Calculated properties

Crystal  Symmetry  System  Method  Remark  Result  observed
SrCaPt2Ga  Imm2  -1.5% biaxial strain in the (010) plane, other dimensions held  DFT-LDA  -  calculated band gap 0.00 eV  -
Br1 Sc1 Te1  C2/m  -  BEEF-vdW  -  lowest optical phonon at the zone centre (negative if imaginary) 28.76 cm⁻¹  -
Ba1 Hg1 Sn1  P6̄m2  -  HSE06 hybrid DFT  -  volume 34.6 Å³ per atom  Ba1 Hg1 Sn1 (P63/mmc): volume 33.17 Å³/atom (diffraction)
B1 In1 Sb2  P4̄m2  -2% uniaxial strain along [100]  HSE12s  -  calculated band gap 0.00 eV  -
Cs2Al2P2S  C2/m  +1% biaxial strain in the (001) plane  HSE06 hybrid DFT  -  lattice constant a 13.26 Å; lattice constant b 4.018 Å; lattice constant c 8.741 Å; density 3.451 g/cm³; mean distance to the nearest neighbour 2.640 Å; shortest distance from Cs to its first shell of neighbours 3.379 Å  -
Be3 N2  P6₃/mmc  -  RS-DDH  -  calculated band gap 5.22 eV  Be3 N2 (Ia-3): band gap 3.8 eV (film, ellipsometry)
ScGaSe2O6F2  Pm  on the lattice of LuScSe2O6F2  HSE06 hybrid DFT  -  calculated band gap 3.74 eV  -
CsLiCdSe2  I-4m2  -  MACE-MPA-0+D3(BJ) (machine-learned potential)  -  volume 28.0 Å³ per atom  -
LaScTa2O8  C2  -  optB88-vdW  -  calculated band gap 3.66 eV  -
TlCdFI2  P21/m  -  r2SCAN+rVV10  doubtful: it relaxed to a cell whose proportions differ from the given one's by over 8%  formation energy -1.37 eV per atom  -
Be2Zn2STe3  Pm  -  GGA-PBEsol  -  mean electron effective mass 0.19 electron masses  -
Cu1 Ir2 Y3  P4/mmm  -  GGA-PBEsol  -  resistivity from phonons at 300 K (in the basal plane) 13.95 μΩ cm; resistivity from phonons at 300 K (along c) 20.10 μΩ cm; electrons' mean free path at 300 K 9.830 nm  -
Ba2 Ga1 Pd3  Pmm2  -  DFT-LDA  -  density of states within about 0.2 eV of the Fermi level 0.482 states/eV per atom  -
Ga1 In1 N6 Y4  Cm  -  r2SCAN meta-GGA  -  calculated smallest direct gap 1.458 eV  -
Cd1 Hg1 S2  P4̄m2  at 8 GPa  r2SCANh  -  calculated band gap 1.30 eV  -
Ge1 Mg4 N8 Si3  P1  -  HSEsol  doubtful: it includes the strain energy of another functional's geometry  energy of mixing from MgSiN2 and MgGeN2 in the Pna21 structure 3.354 meV/atom  -
Cl2 Hf1 I4 Rb2  C2/m  -  HSE06 hybrid DFT  doubtful  mean electron effective mass 1.43 electron masses  -
Ca1 Cu1 Zn2  R3m  -  r2SCAN meta-GGA  -  volume 19.7 Å³ per atom  -
Ni6 Rh3 Sc2 Y1  C2/m  -  optB86b-vdW  -  density of states within about 0.4 eV of the Fermi level 1.102 states/eV per atom; spin polarisation near the Fermi level -17.65 %; largest spin moment on one atom 0.346 μB  -
Ag1 La2 Ni1  P4/mmm  -  rSCAN  -  density of states within about 0.2 eV of the Fermi level 1.038 states/eV per atom; mean Fermi velocity 3.826 10⁵ m/s  -
Ge1 Sn3 Ta4  P4̄3m  -  HSE06 hybrid DFT  -  formation energy 1.50 eV per atom  -
S3 Se3 Sn1 W2  Cm  +1.6% biaxial strain in the (001) plane  r2SCAN+D3(BJ)  -  calculated band gap 0.34 eV  -
Hf2SSe3  P-3m1  -  rVV10  -  bulk modulus 36 GPa  -
Fe2CoMn3  P2/m  -  r2SCAN meta-GGA  not the ground state; doubtful  calculated band gap 0.00 eV  -
Al1 Nb1 O4  F4̄3m  -  r2SCAN meta-GGA  -  formation energy -2.98 eV per atom  -
IrPtNiSi3  R3m  -  GGA-PBEsol  -  elastic constant C33 229.2 GPa; elastic constant C44 53.69 GPa; Poisson's ratio (Hill average) 0.414; longitudinal speed of sound in a polycrystal 4.438 km/s; transverse speed of sound in a polycrystal 1.702 km/s; elastic Debye temperature 234.7 K  -
Cd1 Hg1 Te2  Cm  -  r2SCAN0  -  calculated band gap 1.53 eV  -
Al1 As4 B1 In2  Amm2  -  vdW-DF3-opt1  -  lowest optical phonon at the zone centre (negative if imaginary) 42.90 cm⁻¹  -
Pb3As4  P-43m  -  rev-vdW-DF2  -  formation energy 0.19 eV per atom  -
PbZn3Se4  P-43m  -  optB88-vdW  -  calculated smallest direct gap 1.416 eV  -
Ga1 Na1 Te2  P4̄m2  -  HSE06 hybrid DFT  -  volume 34.3 Å³ per atom  -
KICl2  R-3m  on the lattice of RbICl2  GGA-PBEsol  -  calculated band gap 2.01 eV  -